Computed values

In experiments on C (Fd-3m), the volume is 5.67 Å³/atom (283 K, diffraction). Calculations on C (space group Cmcm) with LCBOP (force field) yield a volume of 6.2 Å³ per atom.

When SnBr2 (Pnma) is measured, the formation enthalpy is -63.6 kcal/mol (single crystal, 298 K). With rev-vdW-DF2, we obtain for SnBr2 (space group P-3m1) a formation energy of -1.01 eV per atom.

With r2SCAN meta-GGA, we obtain for Ti5VSn2O2 (space group Amm2, #38) (under an applied pressure of 3 GPa) a density of states within about 0.2 eV of the Fermi level of 0.637 states/eV per atom.

With r2SCAN meta-GGA, we obtain for ordered W0.0625Mo0.9375 (space group Pm-3m, #221) a volume of 15.6 Å³ per atom.